| Formula | Symmetry | Case | Theory | Remark | Result | observed |
|---|---|---|---|---|---|---|
| CdSeMoO₆ | - | two-dimensional structure, strained -1.5% along both in-plane axes | rSCAN | doubtful | hole effective mass (harmonic mean over directions) 2.625 m_e | - |
| BaTiAu4Al4 | P4mm | - | PBE | - | D_calc 8.693 g cm⁻³; average distance from each atom to its closest neighbor 2.685 Å; length of lattice vector a 4.403 Å; lattice parameter c 10.65 Å; average of the 16 shortest interatomic distances from the Ti site 3.312 Å | - |
| ordered GaP₀.₅Sb₀.₅ | F-43m | - | PET-MAD-S 1.6 (machine-learned potential) | - | atomic volume 24.5 Å³/atom | - |
| SnO | Fm-3m | - | PBEsol+U | - | bulk modulus B 107 GPa | SnO (P4/nmm): bulk modulus = 35 GPa |
| Co₃Ni₅Si₃Ge | Pm | under +1.12% shear between [001] and [100] | PBEsol | - | average distance from each atom to its closest neighbor 2.304 Å; distance from germanium to the closest atom in its first coordination shell 2.330 Å; largest Ge–ligand distance in the first coordination shell 2.646 Å | - |
| TiFe | Pm-3m | - | PW91 | - | atomic volume 12.8 Å³/atom | volume = 13.18 Å³/atom (diffraction) |
| CuGaSTe | R3m | +2% uniaxial strain along [0001] | PBEsol+D3(BJ) | - | lowest optical phonon frequency at Γ (imaginary shown as negative) 53.01 1/cm | - |
| cubic perovskite BaTiO₃ | - | - | PBE | - | computed E_gap 1.78 eV | band gap = 3.41 eV (thermal gap from high-temperature equilibrium conductivity (above 600 C), conductivity minimum vs PO2) |
| NaMn₄O₈ | R-3m | - | PBEsol | - | largest atomic spin magnetic moment 2.608 μB | - |
| FeSi-type OsSi | - | (111)-plane biaxial strain: +1% | PBEsol | - | lowest optical phonon frequency at Γ (imaginary shown as negative) 120.1 1/cm | - |
| CoCl2 | - | sheet, +0.75% uniaxial strain along a shortest lattice vector | PBEsol | - | largest atomic spin magnetic moment 2.466 μB; strain energy 0.010 meV atom⁻¹; 2D uniaxial stress σ (positive in tension) 0.039 N/m | - |
| InS | - | two-dimensional structure | PBE | - | average distance from each atom to its closest neighbor 2.546 Å; vertical height h between the lowest and highest atoms 5.180 Å; length of lattice vector a 3.908 Å; average of the 3 shortest interatomic distances from the S site 2.546 Å | - |